Computed values

TiAuIn (Cmcm, #63); r²SCAN; atomic volume 18.4 Å3/atom
CaIr2B2 (Fddd, #70); r²SCAN+SOC; atomic volume 14.6 Å3/atom; vs experiment: volume 14.59 Å³/atom (diffraction)